Calculated properties

Calculations on CdPbBaO2Br2 in Cm with DFT-HSE06 yield an a-axis lattice constant of 12.43 Å, a cell length b of 4.094 Å, a c of 8.059 Å, a density of 6.134 g/cc, a mean distance to the closest neighbouring atom of 2.453 Å and an angle β between the conventional lattice vectors a and c of 121.1 degrees.
With DFT-PBEsol, we obtain for zinc-blende GaSb in F-43m (+1.5% shear strain between [110] and [001]) an E_strain of 0.745 meV per atom and a shear stress of 0.568 GPa.
With DFT-HSE06, we obtain for the niobium copper carbide Nb2CuC in R-3m (remark: without LO-TO splitting) a top zone-centre optical mode of 662 1/cm.
Calculations on the Ta-Al compound TaAl in Cmcm with DFT-HSE06 yield a cell volume per atom of 17 Å3/atom.
With LDA (VWN), we obtain for the Ba-Ni-Li compound BaNi3Li2 in P6/mmm a mean density of states in a window of roughly ±0.2 eV centred on EF of 0.462 states/eV per atom.
With rev-vdW-DF2, we obtain for the Ca-Y-Cu-Ag compound CaYCuAg in F-43m a ΔHf of -0.2 eV per atom.
With DFT-r2SCAN, we obtain for the calcium gold copper phosphide Ca2AuCuP2 in P-6m2 ((10-10) plane strained biaxially by +1%, remaining dimensions unchanged) a mean density of states in a window of roughly ±0.2 eV centred on EF of 0.172 states/eV per atom, an E_strain of 2.094 meV per atom and an avg. in-plane stress (+ = tension) of 1.670 GPa.
Calculations on Hg2MgSe2Te in Imm2 with r2SCAN0 yield a theoretical bandgap of 1.7 eV.
With DFT-HSE06, we obtain for cubic BAs (-2% [001] uniaxial strain) a theoretical smallest valence-to-conduction band gap at the same k-point of 3.875 eV. In the lab, unstrained BAs (zinc blende, F-43m) shows a smallest direct gap of 4.12 eV (300 K, spectroscopic ellipsometry).
Calculations on PbSrBa2Te2S2 in P2/m with v2-sregTM (remark: doubtful) yield a directionally averaged hole effective mass (harmonic mean) of 0.609 m0.
Calculations on thortveitite-type In2Si2O7 (-2.4% [010] uniaxial strain) with DFT-r2SCAN yield a lowest ω_opt(Γ) (< 0 if imaginary) of 110.8 1/cm, a mean electronic dielectric constant ε∞ of 3.224 and a long-wavelength refractive index n∞ averaged over polarisation directions of 1.796.
Calculations on the titanium sulfide Ti2S in P63/mmc (keeping the Ti2Se lattice) with optB88-vdW yield a mean density of states in a window of roughly ±0.2 eV centred on EF of 0.871 states/eV per atom.
With BLYP, we obtain for the Pt-Au compound Pt3Au2 in R-3m (shear strain of +4.5% between the [11-20] and [0001] directions) a mean density of states in a window of roughly ±0.2 eV centred on EF of 0.978 states/eV per atom.
Calculations on TiPtCuAl in F-43m with DFT-r2SCAN yield a c44 of 97.60 GPa and a VRH Poisson's ratio of 0.378.
Calculations on Cu2GeTe3 in Imm2 with DFT (LDA) (remark: without LO-TO splitting) yield a top zone-centre optical mode of 218 1/cm.
With vdW-DF-cx, we obtain for the calcium antimonide Ca2Sb in P4/nmm (keeping the Y2Sb lattice) a mean density of states in a window of roughly ±0.2 eV centred on EF of 1.115 states/eV per atom.
With DD-PBE0, we obtain for the sodium magnesium mercury fluoride Na2MgHgF6 in R3 a theoretical bandgap of 8.1 eV.
With mBJ, we obtain for the cadmium mercury zinc sulfide CdHg2Zn2S5 in R3m a theoretical smallest valence-to-conduction band gap at the same k-point of 1.724 eV.
With HSE03, we obtain for Cu3PSe4 in P-43m ((001) in-plane biaxial strain of +1%) (remark: without LO-TO splitting) a top zone-centre optical mode of 370 1/cm.
With SevenNet-l3i5 (machine-learned potential), we obtain for the iridium aluminum silicide Ir2AlSi in Fm-3m (remark: without LO-TO splitting) a top zone-centre optical mode of 267 1/cm.
Calculations on the W-Ag compound W3Ag in Immm with DFT-r2SCAN yield a ΔHf of 0.6 eV per atom.
Calculations on wurtzite BeS ((0001) in-plane biaxial strain of +1%) with DFT-PBEsol yield an E_strain of 1.939 meV per atom and an avg. in-plane stress (+ = tension) of 2.247 GPa.
With r2SCAN+D3(BJ), we obtain for Cu2MgSiS2TeSe in P1 a mean electronic dielectric constant ε∞ of 7.137 and a long-wavelength refractive index n∞ averaged over polarisation directions of 2.671.
Calculations on Pb3SiGe4 in Amm2 with optB88-vdW yield a ΔHf of 0.3 eV per atom.
Calculations on the Sr-Pd-Ga compound Sr2PdGa3 in Pmm2 with DFT-r2SCAN yield an a-axis lattice constant of 4.337 Å, a cell length b of 4.618 Å, a c of 7.548 Å, a density of 5.391 g/cc and a mean distance to the closest neighbouring atom of 2.797 Å.
Calculations on Sn2Ge3S2Te3 in Cm with PET-MAD-S 1.6 (machine-learned potential) (remark: without LO-TO splitting) yield a top zone-centre optical mode of 259 1/cm.
Calculations on the titanium sulfide TiS3 in Cmcm ((010) in-plane biaxial strain of -1.5%) with GFN1-xTB (tight binding) (remark: doubtful: it relaxed to a cell whose proportions differ from the given one's by over 8%; without LO-TO splitting) yield a top zone-centre optical mode of 454 1/cm. As measured, unstrained TiS3 (monoclinic, P21/m) has a highest zone-centre phonon of 556 cm⁻¹ (300 K, Raman spectroscopy).
With rVV10, we obtain for the lead tin bromide Pb2SnBr6 in R-3m (under an applied pressure of 3 GPa) a cell volume per atom of 32 Å3/atom.
Calculations on the cesium lead bromide CsPbBr3 in R-3c with DFT-r2SCAN yield a cell volume per atom of 41 Å3/atom. Experimentally, CsPbBr3 (Pnma) has a volume of 39.83 Å³/atom (diffraction).
With DFT-r2SCAN, we obtain for Sn7S3Se4 in R3m (keeping the Pb7S3Se4 lattice) a theoretical smallest valence-to-conduction band gap at the same k-point of 0.396 eV.
With PET-OMat-S (machine-learned potential), we obtain for TiGeAs in I4mm a c44 of 91.80 GPa, a VRH Poisson's ratio of 0.195, a polycrystalline longitudinal sound velocity of 5.629 km s⁻¹, a polycrystalline transverse sound velocity of 3.466 km s⁻¹ and a θD^el of 447.6 K.
Calculations on the Li-Y-Al-In compound Li3Y6Al2In in Immm with PET-OMat-S (machine-learned potential) (remark: without LO-TO splitting) yield a top zone-centre optical mode of 318 1/cm.